r²SCAN+D4 run on C3H3O2Br (space group No. 36) finished: net moment = 0.00 μB per atom
HSE run on Ag3KSe2 (space group No. 164) finished: calculated least direct gap = 2.87 eV, density = 4.54 g/cm³, energy above competing phases = 6 meV/atom
r²SCAN run on SrNH (space group Pnma) finished: volume = 14.0 Å³ per atom
GGA-PBEsol run on Tb3Ca2Si3 (space group No. 193) finished: energy of formation = -0.59 eV per atom
r²SCAN run on Bi2CoLa3Ca3 (space group No. 189) finished: density = 6.01 g/cm³, cohesive energy = 3.58 eV/atom, states at Fermi level = 0.38 per eV per atom
HSE run on aluminum tantalate (AlTaO4) (space group No. 12) finished: calculated least direct gap = 6.08 eV
a Pourbaix diagram (r²SCAN+rVV10, with tabulated energies of ions and oxides) run on IrSbTe (space group No. 198) finished: largest driving force to decompose in water at pH 13 from −0.7 to 0.7 V = 0.76 eV per atom
GGA-PBE run on aluminum antimonide (AlSb) (space group No. 166) finished: density = 4.03 g/cm³, energy above competing phases = 95 meV/atom, cohesive energy = 3.14 eV/atom [measured: AlSb (F-43m): cohesive energy 160 kcal/mol; AlSb (zincblende, F-43m): density 4.22 g/cm³]